Task: estimate the r²SCAN result for cubic rubidium potassium silver fluoride RbK4Ag3F12 [Im-3].
Answer: total magnetic moment per atom 0.10 μB per atom

Task: estimate the r²SCAN result for hexagonal Mg2PdIn intermetallic [P63/mmc].
Answer: spectral extent of optical hyperbolicity 0.00 eV and average interband contribution to Im(ε) in the 800–2500 nm range 14

Task: estimate the r2SCAN shifted to the HSE06 gap result for rhombohedral rubidium protactinium uranium nitride Rb3Pa3UN8 [R-3m].
Answer: E_onset (direct absorption, α = 1/μm) 3.46 eV, computed absorption onset energy minus bandgap 0.39 eV, E_onset (direct absorption, α = 10/μm) 3.79 eV, α_direct at λ = 589 nm 0.00 per μm and ideal solar cell efficiency for a 0.5 μm thick absorber with direct absorption only 1.5 %

Task: estimate the r2SCAN+U result for rhombohedral molybdenum(III) fluoride [R-3c].
Answer: AFM–PM transition temperature TN 42 K, magnetic transition temperature (MFA) 57 K, Weiss constant θ -52 K, total magnon bandwidth W_mag 10 meV and largest spin-wave velocity 3.6 km s⁻¹
Experiment gives it a Néel temperature of 185 K.